DFT results

rutile-type ZrO2 in P42/mnm, -2.25% biaxial strain in the (001) plane by PBEsol → static k value 35.2; vs expt.: ZrO2 (phase not stated): static permittivity 25 (gate dielectric)
SnSi₃C₄ in P4̄3m, (111) plane strained biaxially by +0.5% by PBEsol → static k value 11.7
Al₂AsP in P4̄m2, uniaxial strain ∥ [001]: +3%, transverse dimensions constant by PBE+D3(BJ) → static k value 11.0
C in Fd3̄m, ε_biax = -1.5% in the (001) plane, all other strains zero by PBE+D4 → static k value 5.8; vs expt.: unstrained C (diamond, Fd-3m): static permittivity 5.68 (bulk)
Li₈PbO₆ in R3̄ by PBEsol → static k value 12.4
cubic BaF2 in Fm-3m, -0.8% uniaxial strain along [111] by PBE → static k value 8.9; vs expt.: unstrained BaF2 (fluorite, Fm-3m): static permittivity 7.32 (298 K)
Al₄Se₃S in P3m1, (0001) plane strained biaxially by +3% by PBE+D3(BJ) → static k value 8.6
wurtzite BeS by PBE → static k value 7.3
Na2CaOF2 in P4/mmm, +1% biaxial strain in the (001) plane, other dimensions held by PBEsol → static k value 6.2
4H-SiC, 12 GPa by PBEsol → static k value 10.4; vs expt.: SiC (4H, P63mc) at ambient pressure: static permittivity 10.2
Sr₂H₂ClBr in P4mm, 12 GPa by PBEsol → static k value 7.2
rutile (TiO₂) by PBEsol (remark: doubtful) → static k value 449.9; vs expt.: static permittivity 90 (rutile, microwave substrate)
α-Li₃N, -1% uniaxial deformation along [0001] by PBEsol → static k value 11.2; vs expt.: unstrained Li3N (P6/mmm): static permittivity 6 (along c, infrared reflectivity)
rutile GeO₂ in P4₂/mnm, 10 GPa by PBE → static k value 13.5; vs expt.: GeO2 (P42/mnm) at ambient pressure: static permittivity 14.5 (single crystal, in the basal plane, infrared reflectance)
SrSe2 in I4/mcm, on the lattice of SrS2 by PBEsol (remark: doubtful) → static k value 11.3
CsCl in Pm3̄m, ε_biax = -4.5% in the (110) plane, all other strains zero by PBE → static k value 7.7; vs expt.: unstrained CsCl (Pm-3m): static permittivity 7.2
HgZn3S4 in P3m1, -0.75% biaxial strain in the (0001) plane by PBE (remark: doubtful) → static k value 11.6
Be₂AsI in P3m1 by PBE+D3(BJ) → static k value 9.2
Ga4PAsSb2 in I-4 by LDA (remark: doubtful) → static k value 18.5
cubic perovskite BaZrO₃ by r2SCAN → static k value 54.1; vs expt.: static permittivity 43 (ceramic, at 1 MHz)
YScInN₃ in Imm2, shear strain of +5.4% between the [001] and [100] directions by PBEsol → static k value 52.2
rock-salt NaBr in Fm3̄m, (001) plane strained biaxially by +2.4% by PBE+D3(BJ) → static k value 6.9; vs expt.: unstrained NaBr (Fm-3m): static permittivity 6.28
RbH₂PO₃Te in Cm by PBEsol → static k value 6.6
AlN by PW91 → static k value 8.7; vs expt.: static permittivity 8.5 (hexagonal)
rock-salt MgS by r2SCAN → static k value 14.5; vs expt.: static permittivity 11 (rock salt)
CaPbTi₂O₆ in Pmm2 by PBE → static k value 22.1; vs expt.: Ca0.50Pb0.50TiO3 (alloy): static permittivity 525 (298 K, approximate, ~80 nm thick polycrystalline film)
Sc₂InGaO₆ in P3̄m1, (0001) plane strained biaxially by -1% by PBEsol → static k value 25.9
rock-salt NaH, +1.2% uniaxial deformation along [001] by PBE+D3(BJ) → static k value 8.9